Computed values

At the DFT (PBEsol) level, neutral antisite magnesium on the aluminum sublattice (site 1 of 2) in cordierite (Al₄Mg₂O₁₈Si₅) (calculated in a cell of 58 atoms) shows a calculated maximum gap around the Fermi energy of 4.863 eV and a calculated electronic gap between occupied and empty levels of 0.000 eV. At the HSE06 hybrid DFT level, chlorine-site sulfur in Cl₂SiSr₃ [C2/m] (on 1 of 10 sublattice sites) shows a calculated maximum gap around the Fermi energy of 0.282 eV and a calculated electronic gap between occupied and empty levels of 0.000 eV. According to HSE06 hybrid DFT, delafossite AgAlO₂ [R-3m] has a calculated maximum gap around the Fermi energy of 2.842 eV and a calculated electronic gap between occupied and empty levels of 2.842 eV. In experiments on it, the optical gap is 3.6 eV (powder, diffuse reflectance). At the HSE06 hybrid DFT level, a neutral vacant gallium site in AuGaSe₂ [P4₂/m] (calculated in a cell of 32 atoms) shows a calculated maximum gap around the Fermi energy of 1.449 eV, a calculated electronic gap between occupied and empty levels of 0.080 eV, a net μ_spin per cell of 1 μB and a highest spin moment of any atom of 0.234 μB.